LuCoGa5 (P4/mmm): theory against experiment

### Lattice constant a
| source | value | notes |
|---|---|---|
| DFT (PBEsol) | 4.121 Å | calculated |
| DFT (PBE) | 4.197 Å | calculated |
| r2SCAN meta-GGA | 4.146 Å | calculated |
| measured | 4.146 Å | HoCoGa5 type |
| measured | 4.184 Å | HoCoGa5-type tetragonal, single crystal |

### Debye temperature
| source | value | notes |
|---|---|---|
| r2SCAN meta-GGA | 350 K | calculated |
| measured | 344 K | calorimetric, T^3 term of heat capacity from earlier work |

### Lattice constant c
| source | value | notes |
|---|---|---|
| r2SCAN meta-GGA | 6.668 Å | calculated |
| DFT (PBE) | 6.752 Å | calculated |
| DFT (PBEsol) | 6.65 Å | calculated |
| measured | 6.708 Å | HoCoGa5 type |

### Band gap
| source | value | notes |
|---|---|---|
| r2SCAN meta-GGA | 0.00 eV | calculated |
| optB88-vdW | 0.00 eV | calculated |
| OFR2 | 0.00 eV | calculated |
| PBEsol+DMFT | 0.00 eV | calculated |
| LAK | 0.00 eV | calculated |
| BLYP | 0.00 eV | calculated |
| DFT (PBE) | 0.00 eV | calculated |
| WC | 0.00 eV | calculated |
| HSE06 hybrid DFT | 0.00 eV | calculated |
| DFT-LDA | 0.00 eV | calculated |
| PBEsol+SOC | 0.00 eV | calculated |
| DFT (PBEsol) | 0.00 eV | calculated |
| rSCAN | 0.00 eV | calculated |
| LDA (VWN) | 0.00 eV | calculated |
| measured | 0 eV | a metal, no gap |